{"formula": "alpha-quartz SiO₂", "xc": "PET-OMat-S (machine-learned potential)", "bulk modulus [GPa]": 39, "lab value": "bulk modulus 36.6 GPa (quartz)"}
{"formula": "SnSi₅C₆", "sg": "Pm, monoclinic", "xc": "GGA-PBEsol", "unit-cell parameter a [Å]": 5.481, "lattice parameter b [Å]": 3.159, "unit cell dimension c [Å]": 7.753, "mass density [g cm⁻³]": 4.098, "mean nearest-neighbor separation [Å]": 1.898, "conventional unit cell angle β [degrees]": 90.03}
{"formula": "GeSSe", "case": "sheet, +4% biaxial strain in its plane", "xc": "HSE", "remark": "doubtful: it includes the strain energy of another functional's geometry", "total energy per atom referenced to zero strain [meV per atom]": 52.18}
{"formula": "Ga", "sg": "Cmce", "case": "-4.5% biaxial strain in the (001) plane", "xc": "r²SCAN+D3(BJ)", "volume per atom [Å^3/atom]": 18, "lab value": "unstrained Ga (Cmce): volume 19.59 Å³/atom (diffraction)"}